Calculations on a Mn dopant on a Fe site in orthorhombic FeTeSe (Pmn21, orthorhombic) (12.5% Mn) with PBE yield an a-axis lattice constant of 3.751 Å, a b-axis length of 5.050 Å, a cell parameter along the c axis of 6.047 Å, a doped-site bond distance d_avg, averaged over the 6 nearest neighbours of 2.500 Å and a ΔV/V (per-atom volumes) of 0.660 %.

Calculations on tetragonal Ni2HfCaC2 (P-4m2, tetragonal) with LDA yield an a-axis lattice constant of 3.528 Å and a cell parameter along the c axis of 6.560 Å.

Calculations on L12 Pd3Ti with PBEsol yield an a-axis lattice constant of 3.870 Å. When it is measured, a = 3.82 Å (diffraction).

Calculations on Mg3Bi (Pm-3m) with PBEsol yield an a-axis lattice constant of 4.563 Å, a D_calc of 4.928 g/cc, a mean NN distance of 3.226 Å and a shortest nearest-neighbor distance of 3.226 Å.

With PBE+D3(BJ), we obtain for PtSTe (P63mc) an a-axis lattice constant of 3.624 Å, a cell parameter along the c axis of 10.82 Å, a D_calc of 9.570 g/cc, a mean NN distance of 2.572 Å and a mean layer spacing of 5.412 Å.

With r2SCAN, we obtain for D023 zirconium trialuminide an a-axis lattice constant of 3.998 Å and a cell parameter along the c axis of 17.22 Å. In experiments on it, a = 4.007, c = 17.286 Å (D0_23).

Calculations on orthorhombic Na3InO2 (Pmmm, orthorhombic) with r2SCAN yield an a-axis lattice constant of 3.368 Å, a b-axis length of 4.419 Å and a cell parameter along the c axis of 6.853 Å.

Calculations on orthorhombic TiHfN2 (Pmmn, orthorhombic) with PBE yield an a-axis lattice constant of 3.066 Å, a b-axis length of 5.307 Å, a cell parameter along the c axis of 5.274 Å, a D_calc of 9.844 g/cc, a mean NN distance of 2.185 Å and a shortest nearest-neighbor distance of 2.169 Å.

Calculations on cubic perovskite barium titanate with PBEsol yield an a-axis lattice constant of 3.984 Å, a D_calc of 6.122 g/cc, a mean NN distance of 2.157 Å and an average distance between Ba and its 12 nearest neighbours of 2.817 Å. When BaTiO3 (Pm-3m) is measured, a = 3.98 Å (E2_1 (perovskite type), listed as cubic, diffraction) and the density is 6.02 g/cm³ (cubic).

Calculations on Hf4CN3 (Cmmm) with PBE yield an a-axis lattice constant of 6.457 Å, a b-axis length of 9.127 Å, a cell parameter along the c axis of 3.228 Å, a D_calc of 13.41 g/cc, a mean NN distance of 2.272 Å and an average distance between Hf and its 6 nearest neighbours of 2.282 Å.

Calculations on Ga substituting for Al in AlInO3 (P63/mmc) (1 in 8) with PBEsol yield an a-axis lattice constant of 3.264 Å, a cell parameter along the c axis of 11.91 Å, a doped-site bond distance d_avg, averaged over the 5 nearest neighbours of 1.937 Å and a ΔV/V (per-atom volumes) of 0.723 %.

With PBEsol, we obtain for hexagonal NbTa2N3 (P-62m, hexagonal) an a-axis lattice constant of 5.180 Å, a cell parameter along the c axis of 2.895 Å, a D_calc of 12.26 g/cc, a mean NN distance of 2.079 Å and a shortest nearest-neighbor distance of 2.042 Å.

Calculations on a freestanding sheet of Sc4SeS5 with PBE yield an a-axis lattice constant of 3.534 Å, a b-axis length of 13.88 Å and a height difference Δz between the highest and lowest atoms of 6.298 Å.

Calculations on Ru substituting for Fe (site 1 of 2) in NiFe (Cmmm) (1 in 18) with PBE yield an a-axis lattice constant of 3.598 Å, a b-axis length of 10.76 Å, a cell parameter along the c axis of 3.547 Å, a doped-site bond distance d_avg, averaged over the 12 nearest neighbours of 2.546 Å and a ΔV/V (per-atom volumes) of 0.678 %.

With PBEsol, we obtain for a Pb dopant on an In site in delafossite silver indium oxide (R-3m, rhombohedral) (1 in 7) an a-axis lattice constant of 3.314 Å, a cell parameter along the c axis of 18.92 Å, a doped-site bond distance d_avg, averaged over the 6 nearest neighbours of 2.273 Å and a ΔV/V (per-atom volumes) of 2.471 %.

Calculations on RhCo (P-6m2) with PBEsol yield an a-axis lattice constant of 2.618 Å, a cell parameter along the c axis of 4.132 Å, a D_calc of 10.96 g/cc, a mean NN distance of 2.560 Å and an average distance between Co and its 12 nearest neighbours of 2.589 Å.

With PBE, we obtain for an As dopant on a S site in orthorhombic indium monosulfide (InS) (Pnnm, orthorhombic) (25% As) an a-axis lattice constant of 5.605 Å, a b-axis length of 10.00 Å, a cell parameter along the c axis of 4.087 Å, a doped-site bond distance d_avg, averaged over the 3 nearest neighbours of 2.659 Å and a ΔV/V (per-atom volumes) of 10.91 %.

Calculations on body-centered cubic radium with r2SCAN yield an a-axis lattice constant of 5.262 Å, a D_calc of 5.153 g/cc, a mean NN distance of 4.557 Å and a shortest nearest-neighbor distance of 4.557 Å. In experiments on it, a = 5.15 Å (bcc) and the density is 5.5 g/cm³ (bcc, 293 K).

With r2SCAN, we obtain for Ge substituting for Si (site 3 of 4) in TiTaSi4 (Amm2) (12.5% Ge) an a-axis lattice constant of 3.588 Å, a b-axis length of 3.552 Å, a cell parameter along the c axis of 13.83 Å, a doped-site bond distance d_avg, averaged over the 8 nearest neighbours of 2.613 Å and a ΔV/V (per-atom volumes) of 1.651 %.

Calculations on a (010) surface slab of AlBa2Sb (about 10 Å thick (on the ordered crystal's own axes)) with PBE yield an a-axis lattice constant of 4.573 Å, a b-axis length of 12.64 Å, a mean NN distance of 3.162 Å and a height difference Δz between the highest and lowest atoms of 8.013 Å.

With PBEsol, we obtain for rhombohedral Al2AsSb (R3m, rhombohedral) an a-axis lattice constant of 4.188 Å, a cell parameter along the c axis of 20.57 Å, a D_calc of 3.996 g/cc, a mean NN distance of 2.518 Å and an average distance between As and its 4 nearest neighbours of 2.512 Å.

With r2SCAN, we obtain for orthorhombic Zn5S4Se (Imm2, orthorhombic) an a-axis lattice constant of 3.851 Å, a b-axis length of 19.25 Å, a cell parameter along the c axis of 5.435 Å, a D_calc of 4.403 g/cc, a mean NN distance of 2.342 Å and a shortest nearest-neighbor distance of 2.329 Å.

With LDA, we obtain for rhombohedral MoWB4 (R3m, rhombohedral) an a-axis lattice constant of 2.987 Å and a cell parameter along the c axis of 20.79 Å.

With r2SCAN, we obtain for Cu substituting for Mn in Cs2MnTe2 (C2/c) (1 in 6) an a-axis lattice constant of 10.70 Å, a b-axis length of 15.39 Å, a cell parameter along the c axis of 7.172 Å, a doped-site bond distance d_avg, averaged over the 4 nearest neighbours of 2.677 Å and a ΔV/V (per-atom volumes) of -0.842 %.